According to PBE+D3(BJ), InGa₂PBi₂ (space group P3m1) has a near-Fermi-level density of states (DOS, window half-width ≈ 0.2 eV) of 0.168 states/eV per atom.
According to DFT (LDA), WO₂Cl (space group P4/mmm) (ε_biax = +1.6% in the (001) plane, all other strains zero) has a near-Fermi-level density of states (DOS, window half-width ≈ 0.2 eV) of 0.338 states/eV per atom, a mean Fermi speed of 6.384 10⁵ m/s, a strain-induced change in total energy of 14.98 meV/atom and an average of the two in-plane principal stresses (tension taken as positive) of 8.724 GPa.
According to DFT (PBE), YCo₄Ni (space group P6̄m2) (shear strain of +6.75% between the [112̄0] and [0001] directions) has a near-Fermi-level density of states (DOS, window half-width ≈ 0.2 eV) of 1.316 states/eV per atom, a spin polarisation near the Fermi level of -73.54 %, a largest on-site spin moment of 1.519 Bohr magnetons, a strain-induced change in total energy of 8.132 meV/atom and a τ_shear of 3.026 GPa.
At the DFT (LDA) level, PbSi2C2Sn (space group P3m1) shows a near-Fermi-level density of states (DOS, window half-width ≈ 0.2 eV) of 0.295 states/eV per atom.
At the optB88-vdW level, Co₂NiSi₆ (space group I4/mmm) shows a near-Fermi-level density of states (DOS, window half-width ≈ 0.2 eV) of 0.272 states/eV per atom.
At the RPBE level, Mn₃FeSb₄ (space group P2/m) shows a near-Fermi-level density of states (DOS, window half-width ≈ 0.2 eV) of 0.727 states/eV per atom, a spin polarisation near the Fermi level of -24.22 % and a largest on-site spin moment of 3.262 Bohr magnetons.
In experiments on HfC (Fm-3m), the shear modulus is 193 GPa (300 K), the Young's modulus is 400 GPa (293 K), the C11 is 500 GPa, the C12 is 114 GPa (B1 NaCl, 298 K) and the C44 is 180 GPa (B1 NaCl, 298 K). According to DFT (PBEsol), rock-salt HfC (space group Fm-3m) has a near-Fermi-level density of states (DOS, window half-width ≈ 0.2 eV) of 0.144 states/eV per atom, a Voigt–Reuss–Hill shear modulus of 194.6 GPa, a Young's modulus (Voigt–Reuss–Hill average) of 465.9 GPa, an elastic constant C11 of 553.3 GPa, an elastic constant C12 of 107.8 GPa and an elastic constant C44 of 177.8 GPa.
According to BLYP, L12 Pt₃Zn (space group Pm3̄m) (remark: doubtful) has a near-Fermi-level density of states (DOS, window half-width ≈ 0.2 eV) of 0.995 states/eV per atom.
According to DFT (PBEsol), magnesium silicon phosphide (MgSiP₂) (space group P3m1) (in the unit cell of MgSiAs₂) has a near-Fermi-level density of states (DOS, window half-width ≈ 0.2 eV) of 0.157 states/eV per atom and a mean Fermi speed of 2.002 10⁵ m/s.
At the DFT (PBE) level, KNaCo4Se4 (space group C2/m) (+1.5% biaxial strain in the (001) plane) shows a near-Fermi-level density of states (DOS, window half-width ≈ 0.2 eV) of 0.791 states/eV per atom, a spin polarisation near the Fermi level of 29.69 %, a largest on-site spin moment of 1.001 Bohr magnetons, a strain-induced change in total energy of 1.926 meV/atom and an average of the two in-plane principal stresses (tension taken as positive) of 1.140 GPa.
According to SCAN, PdNi (space group P6̄m2) (remark: doubtful: the cells may be in different spin or electronic states, so their differences needn't come from the stated change) has a near-Fermi-level density of states (DOS, window half-width ≈ 0.2 eV) of 1.143 states/eV per atom, a mean Fermi speed of 2.760 10⁵ m/s, a spin polarisation near the Fermi level of -77.37 % and a largest on-site spin moment of 0.975 Bohr magnetons.
As measured, unstrained Mn3Sn (hexagonal, AB-stacked breathing kagome, P63/mmc) has an ordered moment of 3 μB (for Mn, neutron diffraction). According to DFT (PBEsol), Mn₃Sn (space group I4/mmm) (biaxial ε∥ = +1.2%, (001) plane) has a near-Fermi-level density of states (DOS, window half-width ≈ 0.2 eV) of 0.617 states/eV per atom, a mean Fermi speed of 2.633 10⁵ m/s, a spin polarisation near the Fermi level of -65.55 %, a largest on-site spin moment of 3.113 Bohr magnetons, a strain-induced change in total energy of 2.464 meV/atom and an average of the two in-plane principal stresses (tension taken as positive) of 2.541 GPa.
Measurements on LiMnAs (tetragonal, antiferromagnetic, P4/nmm) find an ordered moment of 3.72 μB (for Mn, 1.6 K, neutron powder diffraction). According to DFT (PBE), LiMnAs (space group P4/nmm) has a near-Fermi-level density of states (DOS, window half-width ≈ 0.2 eV) of 0.403 states/eV per atom, a spin polarisation near the Fermi level of 11.30 % and a largest on-site spin moment of 1.647 Bohr magnetons.
At the DFT (PBE) level, NbCo₂Ni (space group Pmm2) shows a near-Fermi-level density of states (DOS, window half-width ≈ 0.2 eV) of 0.899 states/eV per atom, a mean Fermi speed of 2.809 10⁵ m/s and a spin polarisation near the Fermi level of -37.18 %.
According to DFT (LDA), Mn₂NiGaN (space group P4/mmm) (shear strain of +1.8% between the [001] and [100] directions) has a near-Fermi-level density of states (DOS, window half-width ≈ 0.2 eV) of 0.586 states/eV per atom, a spin polarisation near the Fermi level of -5.07 %, a largest on-site spin moment of 1.393 Bohr magnetons, a strain-induced change in total energy of 0.806 meV/atom and a τ_shear of 1.326 GPa.
At the DFT (r2SCAN) level, TiNb₂N₃ (space group I4/mmm) shows a near-Fermi-level density of states (DOS, window half-width ≈ 0.2 eV) of 0.455 states/eV per atom.
At the DFT (LDA) level, an atomically thin sheet of TiSSe (biaxially strained in plane by +1%) shows a near-Fermi-level density of states (DOS, window half-width ≈ 0.2 eV) of 0.262 states/eV per atom, a strain-induced change in total energy of 1.397 meV/atom and an average in-plane stress (tensile positive) of 0.759 N/m.
According to WC, ZnPt₂In₃ (space group R3m) (in the unit cell of MgPt₂In₃) has a near-Fermi-level density of states (DOS, window half-width ≈ 0.2 eV) of 0.424 states/eV per atom.
According to SCAN, Hg3Se2Te (space group P-3m1) (remark: doubtful) has a near-Fermi-level density of states (DOS, window half-width ≈ 0.2 eV) of 0.465 states/eV per atom.
At the DFT (PBEsol) level, ordered Mg₀.₅Hg₀.₂₅Zn₀.₂₅O (space group P4/mmm) (biaxial ε∥ = +1.5%, (100) plane) shows a near-Fermi-level density of states (DOS, window half-width ≈ 0.2 eV) of 0.092 states/eV per atom, a strain-induced change in total energy of 1.642 meV/atom and an average of the two in-plane principal stresses (tension taken as positive) of 2.076 GPa.
According to r²SCAN+rVV10, TiTaAl₂ (space group Pmmm) (under 3 GPa) has a near-Fermi-level density of states (DOS, window half-width ≈ 0.2 eV) of 0.548 states/eV per atom and a mean Fermi speed of 4.719 10⁵ m/s.
At the DFT (PBE) level, A15 trichromium silicide shows a near-Fermi-level density of states (DOS, window half-width ≈ 0.2 eV) of 0.688 states/eV per atom.
At the WC level, B2 HfRu (space group Pm3̄m) shows a near-Fermi-level density of states (DOS, window half-width ≈ 0.2 eV) of 0.235 states/eV per atom, a mean Fermi speed of 6.865 10⁵ m/s, a ħω_p (directional average) of 4.129 eV and a ρ × λ (directional average) of 23.49 10⁻¹⁶ Ω m².
At the DFT (PBE) level, Bi₂RuFeO₆ (space group R3) (ε_biax = +2.4% in the (0001) plane, all other strains zero) (remark: not the ground state) shows a near-Fermi-level density of states (DOS, window half-width ≈ 0.2 eV) of 0.727 states/eV per atom, a largest on-site spin moment of 3.452 Bohr magnetons, a strain-induced change in total energy of 14.27 meV/atom and an average of the two in-plane principal stresses (tension taken as positive) of 6.634 GPa.